DFT results

Compound  Space group  System  Functional  Remark  Result  expt.
Cd5HgSTe5  Pmm2  -  PET-OMat-S (machine-learned potential)  without LO-TO splitting  highest phonon wavenumber at q = 0 (without LO–TO splitting) 218 cm⁻¹  -
LaCrRh6  P4/mmm  -  HSE06  without LO-TO splitting  highest phonon wavenumber at q = 0 (without LO–TO splitting) 255 cm⁻¹  -
orthorhombic Cd7HgSeTe7  Pmm2  -  HSE06  -  volume 35 Å3/atom  -
C10H15N3O8  P1  at 2 GPa  HSE06+D3  -  volume 8 Å3/atom  C10H15N3O8 (P1) at ambient pressure: volume 8.78 Å³/atom (291 K, diffraction)
triclinic MnGa2S2Se2  P1  -  PET-OMat-S (machine-learned potential)  -  volume 24 Å3/atom  -
trigonal TaW3SSe7  P3m1  -  vdW-DF-cx  -  DOS within ~0.4 eV of EF 0.199 states/eV per atom  -
tetragonal YLu5Ru4Ni2  I4/mmm  4.5 GPa  r2SCAN  -  volume strain εV -3.422 %  -
Ta8Pt  I4/mmm  -  PET-MAD-S 1.6 (machine-learned potential)  -  K0 154 GPa  -